Cd$_5$HgSe$_4$Te$_2$ (space group P3m1, no. 156), uniaxial strain ε = +3% along [11-20] / Stillinger-Weber (force field) / volume: 30.1 Å³/atom
Y$_6$Ge$_2$Te$_3$Se (space group C2, no. 5) / SevenNet-l3i5 (machine-learned potential) / transverse speed of sound in a polycrystal: 2.118 km/s / elastic Debye temperature: 233.3 K
BaNbO3 (space group Cmmm), on the lattice of SrNbO3 / TM / density of states within about 0.4 eV of the Fermi level: 0.239 states/eV per atom
β-cristobalite SiO$_2$ (space group I-42d, no. 122), +3.6% shear, axes [110] and [001] / HSE06+BSE / binding energy of the lowest direct exciton: 1.335 eV / refractive index at 589 nm with excitons: 1.546; vs experimental value: unstrained SiO2 (quartz, P3121): refractive index 1.55 (visible range); unstrained SiO2 (α-quartz, P3121): exciton binding energy 0.6 eV (single crystal, approximate, absorption edge minus first exciton peak)
CaLaS$_2$F (space group P4/nmm, no. 129) / vdW-DF-cx / volume: 22.3 Å³/atom
MgPdO$_3$ (space group R-3, no. 148) / PBEsol / bulk modulus: 170 GPa
BaCaIr$_2$Ge$_6$ (space group Amm2, no. 38), 9 GPa / MACE-MPA-0 (machine-learned potential) (remark: without LO-TO splitting) / highest zone-center phonon frequency: 271 cm-1
PbMnF6 (space group R-3m) / N12 / volume: 12.6 Å³/atom
Ag3TaSe4 (space group P-43m) / r2SCAN (remark: without LO-TO splitting) / highest zone-center phonon frequency: 251 cm-1
W$_2$Ru$_3$Pt$_3$ (space group P-6m2, no. 187) / PET-OMat-S (machine-learned potential) / shear modulus (Hill average): 137.6 GPa / Young's modulus (Hill average): 356.4 GPa / elastic constant C11: 459.3 GPa / elastic constant C12: 200.0 GPa / elastic constant C13: 186.9 GPa / elastic constant C33: 555.6 GPa
KRbPdO$_2$ (space group C2/m, no. 12) / HSE06 / formation energy: -1.02 eV/atom
Rh$_5$Cu (space group P4/mmm, no. 123), 4 GPa / PET-OMat-S (machine-learned potential) (remark: without LO-TO splitting) / highest zone-center phonon frequency: 249 cm-1
SrCaGe$_2$Se$_4$ (space group P2/m, no. 10) / HSE06 / computed band gap: 1.98 eV
InAl3P4 (space group P3m1), +6.75% shear strain between [0001] and [1-100] / PBEsol (remark: without LO-TO splitting) / highest zone-center phonon frequency: 449 cm-1
Ca$_2$NiPtIn$_4$ (space group Amm2, no. 38) / optB88-vdW (remark: doubtful: it includes the strain energy of another functional's geometry) / formation energy: -0.57 eV/atom
Ba$_4$CdTe$_5$ (space group I4/mmm, no. 139) / BLYP (remark: doubtful: it includes the strain energy of another functional's geometry) / formation energy: -1.52 eV/atom
CaAg$_2$Ge (space group R-3m, no. 166) / PET-OMAD-S (machine-learned potential) / volume: 20.6 Å³/atom
CdZn$_4$Se$_4$Te (space group Imm2, no. 44) / r2SCAN / computed smallest direct gap: 1.208 eV
MgCdZn$_2$O$_4$ (space group Cmmm, no. 65), +0.75% shear, axes [010] and [001] / LDA / computed smallest direct gap: 0.880 eV
baddeleyite-type TiO$_2$ (space group P2$_1$/c, no. 14) / PET-MAD-S 1.6 (machine-learned potential) / volume: 9.8 Å³/atom; vs experimental value: volume 8.68 Å³/atom (diffraction)
SrMnRhP$_2$ (space group I-4m2, no. 119) / r2SCAN / volume: 17.7 Å³/atom
AlWN$_3$ (space group Ama2, no. 40) / PET-OMAD-S (machine-learned potential) / volume: 13.0 Å³/atom
Ti$_5$SnIn$_2$O$_2$ (space group I4/mmm, no. 139) / LDA / density of states within about 0.4 eV of the Fermi level: 0.851 states/eV per atom
IrPt2Cu (space group Pmmm) / r2SCAN / formation energy: 0.00 eV/atom
NaAlSe2S (space group Cm) / HSEsol / mean electron effective mass: 0.11 m_e
BaNiO2 (space group Cmcm, No. 63), strained +1.2% in shear between [001] and [010] / r2SCAN / computed band gap: 0.85 eV
BiAsSe3 (space group R3m) / sX-LDA / computed smallest direct gap: 0.540 eV / hole mass (harmonic mean over directions): 0.598 m_e
HgZn$_3$S$_2$Se$_2$ (space group Pm, no. 6), uniaxial strain ε = +3% along [100] / r2SCAN / volume: 23.0 Å³/atom
SrPdSi$_3$ (space group I4mm, no. 107) / PBEsol / lowest optical phonon at the zone centre (negative if imaginary): 127.7 cm⁻¹
BaSrMgAs$_2$ (space group Cmc2$_1$, no. 36) / GLLB-SC / mean electron effective mass: 0.37 m_e
Ti$_3$AlC (space group Pm-3m, no. 221), uniaxial strain ε = +2.25% along [110] / HSE06 (remark: without LO-TO splitting) / highest zone-center phonon frequency: 725 cm-1
Hf$_3$ZrIr$_4$As$_4$ (space group P-43m, no. 215) / HSE06 / mean electron effective mass: 0.08 m_e